DFT results

| Formula | Space group | Case | Theory | Remark | Result | lab value |
|---|---|---|---|---|---|---|
| MgHfRhGa | #216 | - | hybrid DFT (HSE06) | - | N(E) within ~0.2 eV of EF 0.409 states/eV per atom; average Fermi velocity 5.750 10⁵ m/s; shear modulus (VRH average) 42.39 GPa; Young's modulus E in the Hill approximation 114.5 GPa; C11 155.6 GPa; C12 113.8 GPa | - |
| ordered Ga0.8Al0.2Sb | #82 | - | DFT (PBEsol) | - | bulk modulus B 52 GPa | - |
| Al4La | #139 | - | DFT (r2SCAN) | - | N(E) within ~0.2 eV of EF 0.476 states/eV per atom; direction-averaged ωp 5.739 eV; directionally averaged resistivity–mean free path product 11.70 10⁻¹⁶ Ω m²; in-plane ρλ product 13.42 10⁻¹⁶ Ω m²; ρ × λ parallel to the c axis 9.302 10⁻¹⁶ Ω m² | - |
| rocksalt tin telluride | #225 | uniaxial strain ε = +1% along [110] | BEEF-vdW | - | E(ε) − E(0) 0.504 meV atom⁻¹; uniaxial stress (tension positive) 0.477 GPa | - |
| SiC2N4 | #224 | under 3 GPa pressure | DFT (r2SCAN) | - | lattice constant a 6.585 Å; calculated density 1.258 g cm⁻³; mean nearest-neighbor separation 1.260 Å; shortest N–neighbor distance in the first coordination shell 1.194 Å; longest N–X distance (X = first-shell neighbor) 1.194 Å; volume change -2.532 % | - |
| Cs2Sn2Br5Cl | Pmc21 | - | DFT (PBEsol) | doubtful: the cell and its end members may not have kept one structure | mixing energy relative to CsSnBr3 and CsSnCl3 in the Pnma structure 4.411 meV atom⁻¹ | - |
| CaAgCuSi2 | #22 | - | hybrid DFT (HSE06) | - | N(E) within ~0.4 eV of EF 0.257 states/eV per atom | - |
| W3Si4 | #139 | - | DFT (PBEsol) | - | C33 501.8 GPa; C44 222.9 GPa; Poisson's ratio (Voigt–Reuss–Hill average) 0.194; polycrystalline longitudinal sound velocity 6.573 km/s; polycrystalline transverse sound velocity 4.052 km/s; θD from the mean sound velocity 556.6 K | - |
| ZrV2C2 | #166 | - | optB88-vdW | - | formation energy per atom -0.62 eV per atom | - |
| TiWS2Se2 | P-3m1 | at 6 GPa | rVV10 | without LO-TO splitting | highest phonon wavenumber at q = 0 (without LO–TO splitting) 371 cm⁻¹ | - |
| Sc5InN6 | #10 | - | vdW-DF2 | doubtful: it includes the strain energy of another functional's geometry | formation energy per atom -1.56 eV per atom | - |
| tetra-auricupride (AuCu) | - | - | hybrid DFT (HSE06) | - | volume per atom 14.8 Å³/atom | volume = 14.39 Å³/atom (diffraction) |